Crystal, Space group, Case, Theory, Remark, Result, measured
Ga4BAs4Sb, "R3m, #160", -, PET-OMat-S (machine-learned potential), -, elastic constant C44 32.95 GPa; Poisson's ratio (Hill average) 0.261; Vickers hardness (empirical estimate) 5.208 GPa; longitudinal speed of sound in a polycrystal 4.553 km/s; transverse speed of sound in a polycrystal 2.589 km/s; elastic Debye temperature 301.5 K, -
Hf2Au3, -, "(110) film, about 7 Å thick, with Hg for the outermost Au", rev-vdW-DF2, -, density of states within about 0.2 eV of the Fermi level 1.137 states/eV per atom, -
Ni3Bi2Se2, "I2_13, #199", "S_Se defect, 1/8 substitution", r2SCAN+SOC, doubtful: it includes the strain energy of another functional's geometry, substitution energy -0.4 eV, -
Ag2Cu2TiS4, "I-42m, #121", "Al_Ti defect, 1/4 substitution", LDA, "doubtful: the moment doesn't fit the electron count, so bands are partly filled on this k-mesh", net spin moment of the cell 0.507 μB; largest spin moment on one atom 0.044 μB, -
InGa3AlSb5, "P1, #1", "Al_Ga^0 defect (site 1 of 3), 30 atoms/cell", HSE06, -, theoretical widest gap near the Fermi level 0.993 eV; theoretical gap between filled and empty levels 0.993 eV, -
Pb4Sn2SeTe5, "P3m1, #156", "Ag_Pb defect (site 4 of 4), 1/12 substitution", r²SCAN, -, theoretical widest gap near the Fermi level 0.764 eV; theoretical gap between filled and empty levels 0.000 eV, -
TaVO5, "P4/n, #85", -, r²SCAN, -, lattice constant a 6.810 Å; lattice constant c 3.988 Å; density 5.601 g/cm³; mean distance to the nearest neighbour 1.743 Å; mean distance from V to its 4 nearest neighbours 1.710 Å, -
MnFe6Al5, "Cmmm, #65", -, SevenNet-l3i5 (machine-learned potential), -, shear modulus (Hill average) 84.53 GPa; Young's modulus (Hill average) 222.5 GPa; Poisson's ratio (Hill average) 0.316; longitudinal speed of sound in a polycrystal 7.139 km/s; transverse speed of sound in a polycrystal 3.702 km/s; elastic Debye temperature 542.2 K, -
scheelite ScVO4(001) slab, -, slab thickness = 7.9 Å, HSE06, -, theoretical smallest direct gap 4.141 eV, "bulk ScVO4 (I41/amd): optical gap 3.49 eV (77 K, lowest band of the luminescence excitation spectrum)"
MgNi4O8, "R-3m, #166", "P_O defect (3-fold site), 1/16 substitution", r²SCAN, not the ground state, lattice constant a 5.722 Å; lattice constant c 14.41 Å; mean distance from the doped site to its 3 nearest neighbours 2.214 Å; change in volume per atom 1.459 %, -
Ca3Ga3Si2TaO14, P321, "S substituting for O (next to 1 Ga and 1 Ta), 1 in 28", DD-r2SCANH, -, theoretical widest gap near the Fermi level 6.165 eV; theoretical gap between filled and empty levels 6.165 eV, -
MgZn4S4Te(11-20) slab, "R3m, #160", slab thickness = 7.9 Å, r2SCAN+rVV10+SOC, -, ionization potential 5.7 eV, -